DFT results

hexagonal close-packed Al was studied in DFT (LDA), where its bulk modulus equals 85 GPa. In the lab, Al (Fm-3m) shows a bulk modulus of 70 GPa.
V₃Mo₄ (#139) (-0.75% (110) biaxial strain) was studied in DFT-r2SCAN, where its lattice constant a equals 3.079 Å, its lattice constant c equals 21.35 Å, its density equals 8.808 g/cm³, its mean distance to the nearest neighbour equals 2.638 Å, its shortest distance from V to its first shell of neighbours equals 2.630 Å and its longest distance from V to its first shell of neighbours equals 2.682 Å.
Rb₂Ge₃Te₅ (#12) was studied in PET-MAD-S 1.6 (machine-learned potential), where its volume equals 36.4 Å³ per atom.
ZnAl₂Se₄ (#166) (+3% (0001) biaxial strain) was studied in DD-r²SCANH, where its calculated smallest direct gap equals 2.413 eV. In experiments on unstrained ZnAl2Se4 (I-4), the band gap is 3.52 eV (13 K, optical energy gap).
BaCa₂Cd (#63) was studied in DFT-HSE06, where its bulk modulus equals 17 GPa.
Within SCAN, ordered Sn₀.₆₂₅Ge₀.₃₇₅O (#99) (17% unlike-species pairs, P4mm ordering) (remark: doubtful: the gap is so narrow that the bands may be crossed or inverted) is found to have a calculated smallest direct gap of 0.726 eV.
Within PBEsol+DMFT, ZrTi₂N₃ (#139) (uniaxial strain ε = -2.25% along [110]) is found to have a largest lasting moment of a d shell in the paramagnet of 0.108 μB, a largest instantaneous moment of a d shell of 1.440 μB and a mass enhancement of the quasiparticles of 1.175.
Tl3AsSe3 (R3m) (+1.5% uniaxial strain along [1-100]) was studied in PET-OMAD-S (machine-learned potential), where its volume equals 27.9 Å³ per atom. In experiments on unstrained Tl3AsSe3 (R3m), the volume is 28.50 Å³/atom (diffraction).
Co5Pd2 (C2/m) was studied in EAM (force field) (remark: without LO-TO splitting), where its highest zone-center phonon equals 257 cm⁻¹.
Within DFT-PBEsol, kesterite Cu2ZnSiS4 (I-4) (on the lattice of Cu2ZnGeS4) is found to have an elastic constant C13 of 61.15 GPa, an elastic constant C33 of 110.6 GPa, an elastic constant C44 of 51.14 GPa, a Poisson's ratio (Hill average) of 0.287, a longitudinal speed of sound in a polycrystal of 5.658 km/s and a transverse speed of sound in a polycrystal of 3.092 km/s.
Li₄HfS₄ (#121) was studied in DFT-r2SCAN, where its hole mass (harmonic mean over directions) equals 1.637 m_e, its shear modulus (Hill average) equals 14.75 GPa, its Young's modulus (Hill average) equals 37.30 GPa, its elastic constant C11 equals 59.75 GPa and its elastic constant C12 equals 12.62 GPa.
Ir₄Pt₅ (#139) (constrained to the Co₄Pt₅ lattice) was studied in DFT-r2SCAN, where its density of states within about 0.2 eV of the Fermi level equals 1.200 states/eV per atom.
Within DD-PBE0, Na₅CuO₂Te (#123) is found to have a calculated smallest direct gap of 3.509 eV.
C₁₂H₄Cl₄S₄ (#14) (at 1 gigapascals) was studied in r²SCAN+D3(BJ)-ATM, where its volume equals 13.8 Å³ per atom. In the lab, C12H4Cl4S4 (P21/c) at ambient pressure shows a volume of 14.94 Å³/atom (123 K, diffraction).
Within DFT-PBEsol, Sn2GePb (I-42d) (+0.75% uniaxial strain along [001]) is found to have a calculated band gap of 0.00 eV.
Within DFT-PBEsol, NaAlS2 (R-3m) (on the lattice of AgAlS2) is found to have an electron effective mass of 0.27 electron masses.
Within DFT-HSE06, orthorhombic CaZrO3 (Pnma) (at 4 GPa) is found to have a volume of 12.6 Å³ per atom. In experiments on CaZrO3 (Pnma) at ambient pressure, the volume is 12.87 Å³/atom (diffraction).
Within DFT-PBEsol, Fe₄Cu₃Pt₂ (#44) is found to have a density of states within about 0.2 eV of the Fermi level of 0.729 states/eV per atom, a spin polarisation near the Fermi level of -39.96 % and a largest spin moment on one atom of 2.682 μB.
CdZrN₂ (#141) (+1.5% axial strain along [001] at fixed cross-section) was studied in PET-OMAD-S (machine-learned potential), where its energy relative to the unstrained cell equals 1.597 meV/atom and its uniaxial stress, positive in tension equals 2.715 GPa.
SrLaAsSe (#10) was studied in DFT-HSE06, where its calculated band gap equals 0.42 eV.
IrSi (P21/c) (-1.2% biaxial strain in the (001) plane) was studied in BEEF-vdW, where its volume equals 13.9 Å³ per atom. When unstrained IrSi (Pnma) is measured, the volume is 13.99 Å³/atom (diffraction).
Li₃N (#221) was studied in DFT-PBEsol, where its volume equals 14.3 Å³ per atom. In experiments on Li3N (P6/mmm), the volume is 11.36 Å³/atom (diffraction).
C₄H₁₂Br₄FeP (#216) (at 0.5 gigapascals) was studied in HISS (remark: doubtful), where its electron effective mass equals 1.99 electron masses.
W3MoSe4Te4 (Cm) (+2% uniaxial strain along [100]) was studied in MACE-MPA-0+D3(BJ) (machine-learned potential), where its volume equals 23.1 Å³ per atom.